CdZn4SSe4 (I-4m2) by DFT (PBEsol) -> elastic constant C13 54.29 GPa, elastic constant C33 87.75 GPa, elastic constant C44 33.73 GPa, Poisson's ratio (Hill average) 0.326, longitudinal speed of sound in a polycrystal 4.334 km/s, transverse speed of sound in a polycrystal 2.202 km/s
Ta3O8 (#51), under uniaxial strain of -0.75% in the [010] direction by HSEsol -> density of states within about 0.4 eV of the Fermi level 0.299 states/eV per atom, energy relative to the unstrained cell 1.258 meV/atom, uniaxial stress, positive in tension -4.280 GPa
Ni3AgSb2Bi (Cm), +1.5% uniaxial strain along [001] by DFT (PBEsol) -> volume 18 Å³/atom
orthorhombic Ba2In2O5, (001) biaxial strain, ε = +0.5% by DFT (PBEsol) -> calculated band gap 0.9 eV; vs experiment: Ba2In2O5 (Ima2): optical gap 2.94 eV (at an unstated temperature, by diffuse reflectance spectroscopy, on a polycrystal)
α-NiMoO4, +2.4% biaxial strain in (100), no Poisson relaxation by HSE06 hybrid DFT (remark: doubtful) -> hole mass (harmonic mean over directions) 1.830 m_e
Mn23C6 (Fm-3m), at 6 GPa by GAM -> calculated band gap 0.0 eV
Hg3Mg4S3Te4 (#160) by PET-OMat-S (machine-learned potential) -> elastic constant C44 11.73 GPa, Poisson's ratio (Hill average) 0.346, longitudinal speed of sound in a polycrystal 3.346 km/s, transverse speed of sound in a polycrystal 1.625 km/s, elastic Debye temperature 173.9 K
ordered Ba0.25Sr0.75O2 (#69), under uniaxial strain of -3% in the [001] direction by mBJ -> calculated smallest direct gap 4.568 eV